First-principles data

Formula	Space group	Theory	Compression modulus [GPa]	measured
NaMgCoH6	P3m1	DFT (r2SCAN)	20	-
NaCl-type mercury polonide	-	r2SCAN+rVV10	54	-
dolomite-type barium titanium borate	-	DFT (r2SCAN)	106	-
Na2LiBiO4	P2/c	DFT (r2SCAN)	73	-
Mo2OsB2	Pnnm	DFT (r2SCAN)	339	-
TiMo3B4	Amm2	DFT (r2SCAN)	300	-
wulfenite (lead molybdenum oxide)	-	r2SCAN+rVV10	80	bulk modulus = 64 GPa (scheelite type, high-pressure unit-cell compression)
samarium digermanate	P2_1/c	DFT (r2SCAN)	109	-
Tm2Zn17	R-3m	DFT (r2SCAN)	98	-
CdZn(CO3)2	R-3	DFT (r2SCAN)	121	-
LiGaF4	P2_1/c	DFT (r2SCAN)	68	-
Lu2O2S	P-3m1	DFT (r2SCAN)	137	-
RbAuCl2	I-42m	r2SCAN+rVV10	17	-
SrAlSi3	I4mm	DFT (PBEsol)	72	-
MnF4	I-42d	r2SCAN+U	2	-
Tl4SiS4	I-4	r2SCAN+rVV10	26	-
body-centered cubic columbium	-	DFT (r2SCAN)	176	bulk modulus = 170.2 GPa (300 K)
CaAu2O4	I4_1/a	DFT (r2SCAN)	114	-
NaAlTe2	Pna2_1	r2SCAN+rVV10	19	-
HgAu2O4	I4_1/a	DFT (r2SCAN)	112	-
V3O6(PO4)	P-4	r2SCAN+rVV10	49	-
Ba3AsBr3	P2/m	r2SCAN+rVV10	24	-
sodium lutetium tetrafluoride	I4/mcm	DFT (r2SCAN)	73	-
La2ZnSnO6	P2_1/c	DFT (r2SCAN)	155	-
SrPd2As2	I4/mmm	DFT (r2SCAN)	90	-
YInO3	P63cm	DFT (r2SCAN)	158	-
gallium(III) fluoride	R-3c	DFT (r2SCAN)	43	bulk modulus = 28 GPa (powder, angle-dispersive X-ray diffraction up to 10 GPa)
Ba6ZnSn3Nb2O18	I4/mmm	DFT (r2SCAN)	149	-
Li2SrGeO4	I-42m	DFT (r2SCAN)	91	-
KNa3Be2I8	Pmc2_1	r2SCAN+rVV10	13	-
RbK2TbCl6	R3	DFT (r2SCAN)	17	-
Cs2SeS	Imm2	r2SCAN+rVV10	14	-